According to MACE-MPA-0 (machine-learned potential), Ag7InO4 (#12) has a volume of 19 Å3/atom. According to GGA-PBE, Mg3HgS3Se (#156) has a C13 of 34.98 GPa, a C33 of 83.17 GPa, a C44 of 15.12 GPa, a VRH Poisson's ratio of 0.349, a speed of sound (longitudinal, polycrystalline) of 4.448 km s⁻¹ and a polycrystalline shear wave velocity of 2.144 km s⁻¹. At the MS2 level, a freestanding sheet of CoBr2 shows a computed E_gap of 1.2 eV. According to DFT-LDA, PbSe (#63) (remark: doubtful) has an electron effective mass of 0.10 m0. In experiments on PbSe (Fm-3m), the electron mass is 0.3 m_e (average weighted mass). According to PW91, Pd4Ba2PAs3 (#99) (remark: doubtful) has an average DOS within approximately ±0.2 eV of the Fermi level of 0.383 states/eV per atom. According to GGA-PBEsol, CoMgO2 (#166) has a lowest q = 0 optical phonon frequency ν_opt (minus sign if imaginary) of 222.8 1/cm. According to r2SCAN meta-GGA, Heusler Ni2MnGe (+3% uniaxial strain along [001]) has a computed E_gap of 0.0 eV. At the GGA-PBEsol level, AlCuNiRu (#99) (-2% uniaxial strain along [001]) shows a computed E_gap of 0.0 eV. According to GFN1-xTB (tight binding), Pt has a volume of 17 Å3/atom. When it is measured, the volume is 15.08 Å³/atom (diffraction). At the HSE06@PBE level, CdSnSeTe (#160) (remark: doubtful: the step to a band edge, which was taken from another method's bands, may not hold here) shows a computed E_gap of 0.5 eV. At the GGA-PBE level, Al3Ga2InN6 (#156) shows a harmonic average of the effective mass of holes over crystal directions of 0.735 m0. At the GGA-PBE level, Zn6CoNb6 (#166) shows an a of 5.067 Å and a c-axis lattice parameter of 27.34 Å. At the r2SCAN+D3(BJ) level, AlNb3C2 (#194) (-1% biaxial strain in the (0001) plane) shows a computed E_gap of 0.0 eV. At the WC level, a freestanding sheet of HgPbSe2 (-1.5% biaxial strain in its plane) shows a computed E_gap of 0.4 eV. At the LAK level, TaBiFeKO6 (#99) shows an average DOS within approximately ±0.2 eV of the Fermi level of 0.275 states/eV per atom, a spin polarisation in the vicinity of the Fermi level of -46.82 % and a largest single-site spin moment (m_max) of 3.797 Bohr magnetons. According to GGA-PBE, FeMoLa2Ge2 (#115) has a magnetization M of 0.3 μ_B/atom. At the r2SCAN meta-GGA level, GaScN2 (#123) shows a volume of 11 Å3/atom. According to LAK, Pt2VZrSi2 (#31) (spins alternating (001) planes) has an average DOS within approximately ±0.4 eV of the Fermi level of 0.370 states/eV per atom and a largest single-site spin moment (m_max) of 1.772 Bohr magnetons. According to GGA-PBEsol, Sn2Ni8ZrBa (#65) (-2.25% uniaxial strain along [100], other dimensions held) has an average DOS within approximately ±0.4 eV of the Fermi level of 0.936 states/eV per atom. According to PET-OMat-S (machine-learned potential), GaK3Te3 (#14) has a volume of 41 Å3/atom. At the GGA-PBEsol level, MoTiN (#109) (+1.2% uniaxial strain along [100]) shows a volume of 12 Å3/atom. At the PW91 level, Sb4SeTe5 (#12) (-0.5% uniaxial strain along [100]) shows an energy difference ΔE with respect to the unstrained lattice of 0.075 meV per atom and a σ (uniaxial, tension positive) of -0.091 GPa. According to GW (G₀W₀@PBE), LiI (Fm-3m) has a computed minimum direct band gap of 6.299 eV. Experiment gives LiI (Fm-3m) a band gap of 6.1 eV (NaCl structure). According to r2SCAN meta-GGA, NbN (#225) (on the lattice of ZrN) has a bulk modulus B0 of 207 GPa. When unstrained NbN (Fm-3m) is measured, the bulk modulus is 348 GPa. According to HSE06 hybrid DFT, Sb8Te3Se9 (#6) (-1% uniaxial strain along [010]) has a computed minimum direct band gap of 0.936 eV. According to HSE06@PBE, Cd2ZnTe3 (I-4m2) (at 4 GPa) has a computed E_gap of 1.9 eV. At the HSE06 hybrid DFT level, Ti2ZrPb3O9 (#25) (+3% biaxial strain in the (100) plane) shows a computed E_gap of 3.3 eV. At the PET-OMat-S+D3(BJ) (machine-learned potential) level, Cu2SrB2O6 (#140) (+3% biaxial strain in the (100) plane) (remark: not the ground state) shows a volume of 13 Å3/atom. When unstrained Cu2SrB2O6 (I4/mcm) is measured, the volume is 12.25 Å³/atom (diffraction). At the PBEsol+D3(BJ) level, Ga3InSb4 (#156) shows a ΔEf of 0.0 eV atom⁻¹. According to GGA-PBEsol, Sn3Na (#221) (on the lattice of NaPb3) has a lowest q = 0 optical phonon frequency ν_opt (minus sign if imaginary) of -32.00 1/cm. According to GGA-PBEsol, PtHg3Se3Te (P4/mmm) has a ρ of 10.79 g/cm³, an average distance from each atom to its closest neighbor of 2.794 Å, an a of 5.657 Å, a c-axis lattice parameter of 5.588 Å and a mean Hg-site bond distance (CN = 6) of 2.817 Å. According to HSE06@PBE, MgSnO2 (Pm) (at 2.5 GPa) has a computed E_gap of 1.9 eV.